| Crystal | Space group | System | expt. | Theory | Remark | Result |
|---|---|---|---|---|---|---|
| B1 TiC | - | - | shear modulus = 187 GPa (single-crystal shear modulus on the glide plane), Young's modulus = 451 GPa (fcc), C11 = 500 GPa, C12 = 113 GPa (cubic, single crystal, 298 K) | GGA-PBE | - | D(E) averaged from about 0.2 eV below to about 0.2 eV above E_F 0.150 states/eV per atom; average Fermi velocity 5.708 10⁵ m/s; VRH shear modulus G 180.9 GPa; modulus of elasticity (Hill average) 438.6 GPa; elastic constant C11 519.9 GPa; elastic constant C12 121.2 GPa |
| ZrScN2 | Pmmn, #59 | 2 + 2 superlattice | - | r²SCAN | - | θ_D from elastic constants 801.0 K |
| IrCu | P4/mmm, #123 | on the lattice of NiCu | - | r²SCAN | - | D(E) averaged from about 0.2 eV below to about 0.2 eV above E_F 1.077 states/eV per atom; average Fermi velocity 4.600 10⁵ m/s |
| beta-tin Si | - | - | - | GGA-PBEsol | - | basal-plane ρλ 6.112 10⁻¹⁶ Ω m²; ρλ figure of merit for c-axis transport 6.053 10⁻¹⁶ Ω m² |
| TiGa2 | I4/mmm, #139 | - | - | GGA-PBEsol | - | volume 16 Å^3/atom |
| akimotoite (MgSiO3) | R-3 | at 6 GPa | - | GGA-PBEsol | doubtful | harmonic mean of the directional hole effective masses 2.118 m_e |
| Al3AsSb2 | P3m1 | -3% uniaxial strain along [0001] | - | WC | - | CBM effective mass 0.11 m_e |
| fluorite-type LaH2 | Fm-3m | +3% biaxial strain in the (001) plane, other dimensions held | - | GGA-PBE | - | lowest q = 0 optical phonon frequency ν_opt (minus sign if imaginary) 724.6 1/cm |
| Ti2NbCN2 | P3m1, #156 | - | - | GGA-PBE | - | D(E) averaged from about 0.2 eV below to about 0.2 eV above E_F 0.379 states/eV per atom |
| Sc2PC2 | I4/mmm, #139 | - | - | r²SCAN | - | D(E) averaged from about 0.2 eV below to about 0.2 eV above E_F 0.281 states/eV per atom; direction-averaged ω_p 4.556 eV; ab-plane unscreened plasma frequency 4.028 eV; Drude ħω_p (c-axis component) 5.462 eV; ρ_0λ averaged over transport directions 15.74 10⁻¹⁶ Ω m²; basal-plane ρλ 17.92 10⁻¹⁶ Ω m² |
| LiCu2Ge | Fm-3m, #225 | - | - | AM05 | - | formation energy per atom -0.2 eV/atom |
| fcc Au | - | - | shear modulus = 27.6 GPa, Young's modulus = 74.5 GPa (electrodeposit), C11 = 186 GPa (fcc, single crystal, 298 K), C12 = 157 GPa (fcc) | r²SCAN | - | D(E) averaged from about 0.2 eV below to about 0.2 eV above E_F 0.270 states/eV per atom; average Fermi velocity 14.26 10⁵ m/s; VRH shear modulus G 18.33 GPa; modulus of elasticity (Hill average) 52.90 GPa; elastic constant C11 168.7 GPa; elastic constant C12 147.0 GPa |